Computed values

InAuS (space group Pma2) / rVV10 / electronic density of states near the Fermi level (within about 0.4 eV): 0.153 states/eV per atom
HfTi3N2 (space group Pmn21, #31) / DFT (r2SCAN) / electronic density of states near the Fermi level (within about 0.4 eV): 0.465 states/eV per atom
In2Al4N3Sb3 (space group P3m1, #156), at 2 GPa / rVV10+SOC / electronic density of states near the Fermi level (within about 0.4 eV): 0.288 states/eV per atom
In5AlAs6 (space group Immm, #71) / DFT (PBE) / electronic density of states near the Fermi level (within about 0.4 eV): 0.417 states/eV per atom
WMo3O8 (space group Cmmm, #65) / revPBE / electronic density of states near the Fermi level (within about 0.4 eV): 0.325 states/eV per atom
Sn2CGe (space group Cm, #8) / DFT (PBEsol) / electronic density of states near the Fermi level (within about 0.4 eV): 0.194 states/eV per atom
CaRuO3 (space group I4/mcm, #140) / DFT (PBEsol) / electronic density of states near the Fermi level (within about 0.4 eV): 0.699 states/eV per atom / spin polarization around the Fermi energy: -9.33 % / maximum spin magnetic moment on a single atom: 0.241 Bohr magnetons
As2YB3N6 (space group P3m1), at 8 GPa / DFT-LDA / electronic density of states near the Fermi level (within about 0.4 eV): 0.242 states/eV per atom
HfWO4 (space group Pc, #7), +2% uniaxial strain along [001] / PW91 / electronic density of states near the Fermi level (within about 0.4 eV): 0.351 states/eV per atom
Hf2ZrNbO8 (space group Pmm2) / DFT (PBEsol) (remark: doubtful) / electronic density of states near the Fermi level (within about 0.4 eV): 0.254 states/eV per atom
HfZr2N3 (space group P-3m1, #164), -0.5% uniaxial strain along [11-20] / DFT (r2SCAN) / electronic density of states near the Fermi level (within about 0.4 eV): 0.254 states/eV per atom / strain energy: 0.458 meV/atom / σ_uniaxial (tensile > 0): -2.379 GPa
La3BiAl2O9 (space group P4/mmm, #123) / WC (remark: doubtful) / electronic density of states near the Fermi level (within about 0.4 eV): 0.281 states/eV per atom
SrGeTeS6 (space group P-31m, #162) / DFT (PBE) (remark: doubtful) / electronic density of states near the Fermi level (within about 0.4 eV): 0.648 states/eV per atom
Ba3Fe2O6 (space group I4/mmm) / MS2 / electronic density of states near the Fermi level (within about 0.4 eV): 0.248 states/eV per atom / spin polarization around the Fermi energy: -60.08 % / maximum spin magnetic moment on a single atom: 0.969 Bohr magnetons
Ru2P (space group Pnma), +1% biaxial strain in the (001) plane / DFT (r2SCAN) / electronic density of states near the Fermi level (within about 0.4 eV): 0.871 states/eV per atom
AuAg2CuIn12 (space group Pmm2), +1.6% biaxial strain in the (100) plane / DFT (r2SCAN) / electronic density of states near the Fermi level (within about 0.4 eV): 0.338 states/eV per atom / average in-plane normal stress (+ tensile, − compressive): 1.084 GPa
K2AuF4 (space group C2/m, #12), started as C2/m / DFT (PBE) (remark: doubtful) / electronic density of states near the Fermi level (within about 0.4 eV): 0.381 states/eV per atom
Co (space group Fm-3m), spins ferromagnetic / DFT (r2SCAN) / electronic density of states near the Fermi level (within about 0.4 eV): 0.746 states/eV per atom / spin polarization around the Fermi energy: -66.74 % / maximum spin magnetic moment on a single atom: 1.914 Bohr magnetons [experimental value: Co (cubic close-packed (fcc), nanocrystalline, Fm-3m): ordered moment = 1.8 μB (film, 21.6 nm, for Co, 300 K, SQUID magnetometry)]
NbZrO4 (space group P4/nbm) / WC (remark: doubtful) / electronic density of states near the Fermi level (within about 0.4 eV): 0.588 states/eV per atom
HfTi3Se5O3 (space group Pmm2) / DFT (PBE) / electronic density of states near the Fermi level (within about 0.4 eV): 0.271 states/eV per atom
TiPt7Si8 (space group Pm, #6) / DFT (r2SCAN) / electronic density of states near the Fermi level (within about 0.4 eV): 0.346 states/eV per atom
HgTe5 (space group Pmna) / DFT-LDA (remark: doubtful) / electronic density of states near the Fermi level (within about 0.4 eV): 0.486 states/eV per atom
Pd2As (space group Cmc21, #36) / DFT (PBE) / electronic density of states near the Fermi level (within about 0.4 eV): 0.383 states/eV per atom
ScMn2AlAs (space group I4mm, #107), no spin / DFT (PBEsol) / electronic density of states near the Fermi level (within about 0.4 eV): 1.441 states/eV per atom / energy difference ΔE with respect to the ferromagnetically initialised state: 309.9 meV per Mn atom
Ta3FeS6 (space group P6322, #182), -1% uniaxial strain along [0001] / DFT (r2SCAN) / electronic density of states near the Fermi level (within about 0.4 eV): 0.227 states/eV per atom / spin polarization around the Fermi energy: 23.06 % / maximum spin magnetic moment on a single atom: 0.861 Bohr magnetons
Ga2NAs (space group Cm, #8), +1% biaxial strain in the (001) plane, other dimensions held / DFT-LDA / electronic density of states near the Fermi level (within about 0.4 eV): 0.073 states/eV per atom
Pt2NiCu9 (space group P4/mmm, #123) / rSCAN (remark: doubtful) / electronic density of states near the Fermi level (within about 0.4 eV): 0.431 states/eV per atom
NaTl (space group P4/mmm, #123), P4/mmm order / DFT (PBE) / electronic density of states near the Fermi level (within about 0.4 eV): 0.470 states/eV per atom
Nb4AlTe8 (space group F-43m, #216), +3% biaxial strain in the (111) plane, other dimensions held / rev-vdW-DF2 / electronic density of states near the Fermi level (within about 0.4 eV): 0.547 states/eV per atom
VNbC2 (space group R-3m, #166) / DFT (r2SCAN) / electronic density of states near the Fermi level (within about 0.4 eV): 0.431 states/eV per atom
W3MoTe8 (space group Pm, #6), at 4 GPa / rSCAN / electronic density of states near the Fermi level (within about 0.4 eV): 0.276 states/eV per atom
Nb3TaO8 (space group C222), +0.75% shear strain between [100] and [001] / DFT (PBE) / electronic density of states near the Fermi level (within about 0.4 eV): 0.197 states/eV per atom